Simulation summary

Compound; Space group; Case; Functional; Remark; Calculated min. direct gap [eV]; measured
WMoS2Se2; Pm, no. 6; ε_[100] = +3%, uniaxial; DFT-LDA; -; 1.452; WMoS2Se2 (alloy, P63/mmc): optical gap = 1.74 eV (nanostructure, UV-Vis absorbance)
Cd3SeTe2; P3m1, no. 156; -; GW (G0W0@LDA); -; 0.953; -
reidite (ZrSiO4); I41/a; -; PBE0@PBE; -; 7.268; -
Rb2AgPO4; P21/m; at 3 GPa; PBE0@PBE; -; 4.998; -
beta-cristobalite SiO2; Fd-3m, no. 227; +2% equibiaxial strain in (110); WC; -; 5.263; unstrained SiO2 (P42/mnm): optical gap = 8.75 eV (single crystal, 290 K, optical absorption threshold)
Mg3H4O5; P-3m1, no. 164; -; PBEsol+D3; -; 4.268; -
InTeCl; P63mc; -; GW (G0W0@PBEsol); -; 1.353; -
ferroelectric LiTaO3; -; R3c before relaxation; revPBE; -; 3.645; smallest direct gap = 4.9 eV (298 K)
GeSi5N8; R-3m; at 1.5 GPa; HSE06@PBE; -; 3.658; -
Hf2SSe3; -; 2D form; HSE06@PBE; -; 1.380; -
Rb3Cl2Br; P-6m2; -; GW (G0W0@LDA); -; 6.802; -
Na3As; P63/mmc, no. 194; -; PBE0; -; 1.414; -
NaMgBO3; C2/c; -; HSE06+D3(BJ)-ATM; -; 5.663; -
CdZn3S3Se; P3m1; +4.5% biaxial strain in the (0001) plane, other dimensions held; PBE0@PBE; -; 2.969; -
CdAl4O7; C2/c, no. 15; -; PBE0@PBE; -; 5.620; -
Ta2NbAsO10; Amm2; +3% biaxial strain in the (001) plane; DFT (PBEsol); -; 2.451; -
ZnInGaO4; Imma, no. 74; -; HSE06@PBE; -; 2.981; ZnInGaO4 (R-3m): band gap = 3.27 eV (powder, optical gap)
matlockite-type BaFCl; -; -; DFT (PBEsol); -; 5.240; -
In6Te3Se2S; Cm, no. 8; +1.12% shear deformation between [010] and [001]; PBE+D3(BJ); doubtful: the gap is so narrow that the bands may be crossed or inverted; 0.031; -
cinnabar-type CdTe; P3121, no. 152; -; r2SCAN0; doubtful: the step to a band edge, which was taken from another method's bands, may not hold here; 1.812; CdTe (F-43m): band gap = 1.45 eV (bulk)
Mo3WS8; Imm2, no. 44; (010)-plane biaxial strain: +1.5%, cell clamped out of plane; PBE+D3(BJ); -; 1.354; -
Sc2Al3B3N8; Pm, no. 6; under 8 GPa; HSE06 hybrid DFT; -; 3.498; -
MgZnNBr; R3m, no. 160; -; GW (G0W0@PBE); -; 2.259; -
In2AlP2Sb; Imm2, no. 44; (001)-plane biaxial strain: -3%, cell clamped out of plane; DFT (PBEsol); -; 0.491; -
PbSnSSe; Pm, no. 6; -2% equibiaxial strain in (001); GLLB-SC; -; 1.348; -
Al2PAs; P3m1, no. 156; cell parameters taken from Ga2PAs; PBE0; -; 3.325; -
Cd2Zn6SeS5Te2; Cmm2, no. 35; -1% equibiaxial strain in (001); DFT (PBE); -; 0.806; -
Na2MoO4; Fd-3m; -; HSE06@PBE; -; 6.364; optical gap = 4.57 eV (absorption edge from [F(R)hv]^2 plot, UV-Vis diffuse reflectance)
LuTaO4; P2/c, no. 13; -; DFT (PBE); -; 4.546; -
ScAlN2; P4/mmm, no. 123; -0.8% equibiaxial strain in (110); GW (G0W0@PBEsol); -; 1.764; -
B2 KBr; -; -; rSCAN; -; 4.973; KBr (rock salt, Fm-3m): band gap = 7.4 eV (mostly low-temperature values)
CuBiSe2; R-3m, no. 166; -; HSEsol; -; 0.966; -